First-principles data

[PBEsol] La9Rh2Sn3 (space group P-3m1): atomic volume = 30.8 Å3/atom
[PBEsol] PdCu (space group No. 166), under 6 GPa pressure: atomic volume = 12.7 Å3/atom; vs lab value: PdCu (Pm-3m) at ambient pressure: volume 13.34 Å³/atom (diffraction)